Simulation summary

We ran r2SCAN on ZrHg2Sb (I-4m2, tetragonal) (-0.8% (001) biaxial strain) and found that its electronic density of states near the Fermi level (within about 0.2 eV) is 0.482 states/eV per atom, its avg. Fermi velocity v_F is 4.621 10⁵ m/s, its E_strained − E_unstrained is 1.242 meV/atom and its average in-plane stress (tensile positive) is -1.223 GPa.
When KGdSSe (R3m) is calculated with HSE06, the magnetic moment is 1.75 Bohr magnetons per atom.
We ran HSE06 on Ti4N5 (C2/m, monoclinic) (with the lattice vectors of Zr4N5) and found that its computed energy gap is 0.00 eV.
When L10 CoPt (P4/mmm) (+0.5% uniaxial strain along [001]) is calculated with PBEsol, the atomic volume is 13.0 A^3/atom. In experiments on unstrained CoPt (P4/mmm), the volume is 13.34 Å³/atom (diffraction).
We ran TM on VPtS3Se (P3m1, trigonal) (AFM, alternating (10-10) planes) and found that its magnetic moment is 0.00 Bohr magnetons per atom.
We ran r2SCAN on Zr2VSi2 (P4/mbm, tetragonal) and found that its atomic volume is 16.9 A^3/atom.
We ran PBEsol on Hf4N3 (R-3m, rhombohedral) (+3% (0001) biaxial strain) and found that its electronic density of states near the Fermi level (within about 0.2 eV) is 0.356 states/eV per atom, its E_strained − E_unstrained is 32.54 meV/atom and its average in-plane stress (tensile positive) is 12.62 GPa.
We ran HSE06 on Sr2Bi2O7 (C2/m) and found that its computed lowest direct bandgap is 2.730 eV and its median energy of optical transitions is 8.375 eV.
We ran v2-sregTM on PuCo2 (Fd-3m, cubic) (remark: doubtful) and found that its magnetic moment is 1.06 Bohr magnetons per atom.
When AgCuHgGeSe4 (Ama2, orthorhombic) (uniaxial strain ∥ [100]: +1.2%) is calculated with WC, the electronic density of states near the Fermi level (within about 0.4 eV) is 0.417 states/eV per atom.
We ran HSE06 on NaPbSeF (P4/nmm, tetragonal) and found that its computed energy gap is 2.31 eV.
When CoNiCu3Al5 (P4mm, tetragonal) is calculated with HSE06, the magnetic moment is 0.08 Bohr magnetons per atom.